Ga4ZnP4S (R3m), under biaxial strain of +1% in the (11-20) plane
functional: r²SCAN
remark: without LO-TO splitting
highest-frequency Γ mode without LO–TO splitting: 378 cm^-1

scheelite-type MoCaO4 (I41/a), under biaxial strain of +2% in the (110) plane
functional: GGA-PBEsol
remark: without LO-TO splitting
highest-frequency Γ mode without LO–TO splitting: 876 cm^-1
lab value: unstrained MoCaO4 (I41/a): highest zone-centre phonon 877 cm⁻¹ (Raman spectroscopy)

B1 CdS, uniaxial strain ∥ [001]: +3%
functional: PBEsol+D3(BJ)
remark: without LO-TO splitting
highest-frequency Γ mode without LO–TO splitting: 182 cm^-1
lab value: CdS (F-43m): highest zone-centre phonon 246 cm⁻¹ (film, 4.1 nm, 100 K, in situ resonant Raman)

RuLaBa2O6 (R-3)
functional: GGA-PBEsol
remark: not the ground state; without LO-TO splitting
highest-frequency Γ mode without LO–TO splitting: 730 cm^-1

InBa2Si3 (Cm)
functional: GGA-PBEsol
remark: without LO-TO splitting
highest-frequency Γ mode without LO–TO splitting: 336 cm^-1

BiIn4Sb2Se (I-42m), (100) in-plane biaxial strain of +2%, no out-of-plane cell relaxation
functional: GGA-PBEsol
remark: without LO-TO splitting
highest-frequency Γ mode without LO–TO splitting: 157 cm^-1

HgAg2GeTe4 (I-4)
functional: r²SCAN
remark: without LO-TO splitting
highest-frequency Γ mode without LO–TO splitting: 208 cm^-1

SiTe (Cmc21)
functional: HSE06+D3(BJ)
remark: without LO-TO splitting
highest-frequency Γ mode without LO–TO splitting: 548 cm^-1

ZrSn2O6 (P-31m), on the lattice of ZrGe2O6
functional: LDA
remark: without LO-TO splitting
highest-frequency Γ mode without LO–TO splitting: 881 cm^-1

InAuRa2O4 (P4/mmm), under biaxial strain of +0.75% in the (110) plane
functional: HSE
remark: without LO-TO splitting
highest-frequency Γ mode without LO–TO splitting: 626 cm^-1

LiHSe (Cc), uniaxial strain ∥ [001]: -0.8%
functional: PET-OMat-S (machine-learned potential)
remark: without LO-TO splitting
highest-frequency Γ mode without LO–TO splitting: 2295 cm^-1

hexagonal GaInO3, [0001], [11-20] shear strain component = +1.5%
functional: GGA-PBEsol
remark: without LO-TO splitting
highest-frequency Γ mode without LO–TO splitting: 650 cm^-1

HgPb3Te4 (Cmmm)
functional: PET-MAD-S 1.6 (machine-learned potential)
remark: without LO-TO splitting
highest-frequency Γ mode without LO–TO splitting: 113 cm^-1

H4SnNI3 (R3), fixed H4SnNBr3 cell
functional: MACE-MPA-0 (machine-learned potential)
remark: without LO-TO splitting
highest-frequency Γ mode without LO–TO splitting: 3199 cm^-1

InMg3Ba2 (R-3m)
functional: GGA-PBEsol
remark: without LO-TO splitting
highest-frequency Γ mode without LO–TO splitting: 228 cm^-1

alpha-Li2O, uniaxial strain ∥ [110]: +1.6%
functional: GGA-PBEsol
remark: without LO-TO splitting
highest-frequency Γ mode without LO–TO splitting: 539 cm^-1
lab value: unstrained Li2O (antifluorite, Fm-3m): highest zone-centre phonon 520 cm⁻¹ (powder, Raman spectroscopy)

orthorhombic CaGeO3 perovskite, uniaxial strain ∥ [001]: +1%
functional: r²SCAN
remark: without LO-TO splitting
highest-frequency Γ mode without LO–TO splitting: 790 cm^-1

SnCuAs (P63mc)
functional: r²SCAN
remark: without LO-TO splitting
highest-frequency Γ mode without LO–TO splitting: 220 cm^-1

Al6As5Sb (C222)
functional: r²SCAN
remark: without LO-TO splitting
highest-frequency Γ mode without LO–TO splitting: 386 cm^-1

MoTa4Ti (C2/m), +1.5% strain along [100], no Poisson relaxation
functional: r²SCAN
remark: without LO-TO splitting
highest-frequency Γ mode without LO–TO splitting: 238 cm^-1

Ag2Cu3Ni (P-3m1)
functional: EAM (force field)
remark: without LO-TO splitting
highest-frequency Γ mode without LO–TO splitting: 260 cm^-1

HgCd2MgTe4 (P-42m), under 1 GPa
functional: SG4
remark: without LO-TO splitting
highest-frequency Γ mode without LO–TO splitting: 259 cm^-1

SrNiSeO6 (P312), at 6 GPa
functional: SG4
remark: without LO-TO splitting
highest-frequency Γ mode without LO–TO splitting: 726 cm^-1

ZnCuAgSiSe4 (I-4), under biaxial strain of -0.5% in the (100) plane
functional: PET-MAD-S 1.6 (machine-learned potential)
remark: without LO-TO splitting
highest-frequency Γ mode without LO–TO splitting: 391 cm^-1

CaYC4 (Cmmm), +3% uniaxial strain along [001], other dimensions held
functional: HSE
remark: without LO-TO splitting
highest-frequency Γ mode without LO–TO splitting: 1869 cm^-1

ZrO2 (P42/nmc), at 20 GPa
functional: PET-OMAD-S (machine-learned potential)
remark: without LO-TO splitting
highest-frequency Γ mode without LO–TO splitting: 719 cm^-1
lab value: ZrO2 (tetragonal, P42/nmc) at ambient pressure: highest zone-centre phonon 648 cm⁻¹ (powder, Raman spectroscopy)

Cd3ZnS4 (P-43m), at 3 GPa
functional: GGA-PBEsol
remark: without LO-TO splitting
highest-frequency Γ mode without LO–TO splitting: 317 cm^-1

InAlP2 (P3m1), at 2 GPa
functional: r²SCAN
remark: without LO-TO splitting
highest-frequency Γ mode without LO–TO splitting: 430 cm^-1

Rb2TeBr4I2 (C2/m)
functional: GGA-PBEsol
remark: without LO-TO splitting
highest-frequency Γ mode without LO–TO splitting: 189 cm^-1

Y2B (R-3m)
functional: HSE
remark: without LO-TO splitting
highest-frequency Γ mode without LO–TO splitting: 450 cm^-1

ordered CdSe0.2Te0.8 (R3m), under biaxial strain of -1% in the (0001) plane
functional: GGA-PBEsol
remark: without LO-TO splitting
highest-frequency Γ mode without LO–TO splitting: 184 cm^-1

TaIr2In (I4/mmm)
functional: GGA-PBEsol
remark: without LO-TO splitting
highest-frequency Γ mode without LO–TO splitting: 199 cm^-1